{"compound": "CsAuHgS₂", "space_group": "Cmme, No. 67", "method": "WC", "remark": "doubtful: it includes the strain energy of another functional's geometry", "ΔEf [eV/atom]": -0.54}
{"compound": "Sn₄Pb", "space_group": "P-3m1, No. 164", "system": "at the lattice parameters of In₄Pb", "method": "PBEsol", "B0 [GPa]": 58}
{"compound": "Hf2VS2Se4", "space_group": "P-3m1", "method": "PBEsol", "magnetic moment [μB/atom]": 0.12}
{"compound": "Ta₂Mn₄GeSi", "space_group": "P4/mmm, No. 123", "system": "at the lattice parameters of V₂Mn₄GeSi", "method": "BEEF-vdW", "theoretical bandgap [eV]": 0.00}
{"compound": "Ba4SbTe2I", "space_group": "F222", "method": "HSE06", "theoretical bandgap [eV]": 0.89}
{"compound": "Al₇PAs₂Sb₄", "space_group": "R3m, No. 160", "system": "P = 6 GPa", "method": "mTASK", "hole effective mass mh* harmonically averaged over directions [m_e]": 0.331}
{"compound": "Al₂MoO₆", "space_group": "P-31m, No. 162", "method": "RPA@r2SCAN", "ΔEf [eV/atom]": -2.64}
{"compound": "C₆H₁₂N₂O₄", "space_group": "P-1, No. 2", "system": "P = 4 GPa", "method": "HSE06+D3", "lattice parameter a [Å]": 4.812, "unit-cell edge length b [Å]": 5.388, "c lattice constant [Å]": 6.800, "volumetric mass density [g/cm3]": 1.722, "⟨dNN⟩ [Å]": 1.111, "shortest bond length from N to its first coordination sphere [Å]": 1.025, "measured": "C6H12N2O4 (P-1): a = 5.068, b = 5.592, c = 7.247 Å (single crystal, 120 K, single-crystal X-ray diffraction, on the paper's own axes)"}
{"compound": "Mn₂CuGaN", "space_group": "P4/mmm, No. 123", "method": "r2SCAN", "remark": "not the ground state", "electronic DOS in a window of about ±0.2 eV centered on the Fermi energy [states/eV per atom]": 0.366, "electron spin polarization in an energy window around EF [%]": -26.07, "max. atomic spin moment ms [μB]": 3.496}
{"compound": "silicon carbide", "space_group": "P-4m2, No. 115", "method": "LDA", "mean atomic volume [Å^3/atom]": 10.4, "measured": "SiC (R3m): volume = 10.33 Å³/atom (diffraction)"}
{"compound": "Ti₃MoAl₂", "space_group": "P4/mmm, No. 123", "method": "revTPSS", "mean atomic volume [Å^3/atom]": 15.8}
{"compound": "C₆H₂Cl₂O₄", "space_group": "P2₁/c, No. 14", "system": "+1% (001) biaxial strain", "method": "r2SCAN", "electron effective mass [m_e]": 3.73}
{"compound": "NiVO₄", "space_group": "C2/m, No. 12", "system": "under uniaxial strain of +3% in the [010] direction", "method": "MACE-MPA-0 (machine-learned potential)", "E_strained − E_unstrained [meV/atom]": 6.083, "uniaxial normal stress (compression negative) [GPa]": 5.365}
{"compound": "Ag3Sn", "space_group": "P63/mmc", "method": "optB88-vdW", "mean atomic volume [Å^3/atom]": 19.6, "measured": "Ag3Sn (Pmmn): volume = 18.49 Å³/atom (diffraction)"}
{"compound": "BeNa₂GeO₄", "space_group": "I-4, No. 82", "method": "SevenNet-0 (machine-learned potential)", "min. optical phonon freq. at Γ (imag. as negative) [cm-1]": 127.8}
{"compound": "P4SO7", "space_group": "P-1", "method": "r2SCAN+D4", "remark": "doubtful: it includes the strain energy of another functional's geometry", "ΔEf [eV/atom]": -1.76}
{"compound": "In₃Al₄AsBi₆", "space_group": "R3m, No. 160", "method": "PBEsol", "ΔEf [eV/atom]": 0.07}
{"compound": "NbMoS₄", "space_group": "P2/m, No. 10", "method": "HSE06+D3(BJ)", "theoretical bandgap [eV]": 0.00}
{"compound": "LiNbO3-type TiMnO₃", "system": "-1.6% (0001) biaxial strain", "method": "MACE-MPA-0 (machine-learned potential)", "mean atomic volume [Å^3/atom]": 11.3, "measured": "unstrained TiMnO3 (R-3): volume = 10.89 Å³/atom (diffraction)"}
{"compound": "YReFe4", "space_group": "F-43m", "method": "PBEsol", "magnetic moment [μB/atom]": 1.23}
{"compound": "Al5As4Sb", "space_group": "Imm2", "system": "+3.6% biaxial strain in the (001) plane", "method": "HSE06", "lattice parameter a [Å]": 4.228, "unit-cell edge length b [Å]": 21.16, "c lattice constant [Å]": 5.564, "volumetric mass density [g/cm3]": 3.712, "⟨dNN⟩ [Å]": 2.505, "shortest bond length from Al to its first coordination sphere [Å]": 2.483}
{"compound": "Co₂PdPtNi₅", "space_group": "P-1, No. 2", "system": "ordering with P-1 symmetry, 100% of pairs unlike", "method": "r2SCAN", "mean atomic volume [Å^3/atom]": 11.7}
{"compound": "C₆H₆S₄", "space_group": "P2₁, No. 4", "method": "LDA", "remark": "doubtful: it includes the strain energy of another functional's geometry", "ΔEf [eV/atom]": 0.09}
{"compound": "LuZrSbO₆", "space_group": "P312, No. 149", "method": "HSE06+BSE", "refractive index at 589 nm including excitonic effects": 2.129}